| Formula | Symmetry | System | Method | Remark | Highest phonon wavenumber at q = 0 (without LO–TO splitting) [cm^-1] | experiment |
|---|---|---|---|---|---|---|
| ZrGeO4 | I-4m2 | - | rigid-ion Morse (force field) | doubtful: it relaxed to a cell whose proportions differ from the given one's by over 8%; without LO-TO splitting | 981 | ZrGeO4 (I41/a): highest zone-centre phonon 802 cm⁻¹ (powder, Raman spectroscopy) |
| Ba2OI2 | Ibam | - | r2SCAN | without LO-TO splitting | 384 | - |
| white tin (Sn) | - | -2% biaxial strain in the (001) plane | GFN1-xTB (tight binding) | without LO-TO splitting | 229 | unstrained Sn (β-Sn, I41/amd): highest zone-centre phonon 132.5 cm⁻¹ (Γ5 mode, neutron scattering) |
| PbSrGe2O6 | P4/mmm | - | SevenNet-0 (machine-learned potential) | without LO-TO splitting | 664 | - |
| PbLa2SnO6 | R3 | - | SevenNet-l3i5 (machine-learned potential) | without LO-TO splitting | 535 | - |
| hexagonal GeSb4Te7 | - | +2.4% biaxial strain in the (0001) plane | rev-vdW-DF2 | without LO-TO splitting | 155 | - |
| wurtzite CdS | P63mc | -2.4% biaxial strain in the (11-20) plane | PBEsol | without LO-TO splitting | 303 | CdS (F-43m): highest zone-centre phonon 246 cm⁻¹ (film, 4.1 nm, 100 K, in situ resonant Raman) |
| Ag4NaSb2 | R-3m | - | PET-OMat-S (machine-learned potential) | without LO-TO splitting | 141 | - |
| BiLiSe3 | R-3c | - | PET-OMAD-S (machine-learned potential) | without LO-TO splitting | 379 | - |
| ordered Ga0.25Al0.75N | P-4m2 | -1.2% biaxial strain in the (110) plane | r2SCAN | without LO-TO splitting | 845 | - |
| CuAgAl | Imma | - | EAM (force field) | without LO-TO splitting | 314 | - |
| BaLiF3 | Pm-3m | +3% shear strain between [110] and [001] | optB88-vdW | without LO-TO splitting | 377 | - |
| ZrHf2Lu | Pmm2 | - | SevenNet-0 (machine-learned potential) | without LO-TO splitting | 116 | - |
| ordered W0.5Mo0.5SeTe | P-6m2 | - | optB88-vdW | without LO-TO splitting | 318 | - |
| NaSbTe2 | P3m1 | - | LAK | doubtful; without LO-TO splitting | 186 | - |
| cubic BaZrO3 | Pm-3m | - | MACE-MPA-0 (machine-learned potential) | without LO-TO splitting | 477 | highest zone-centre phonon 516 cm⁻¹ (cubic perovskite, single crystal, infrared reflectivity with Kramers-Kronig analysis) |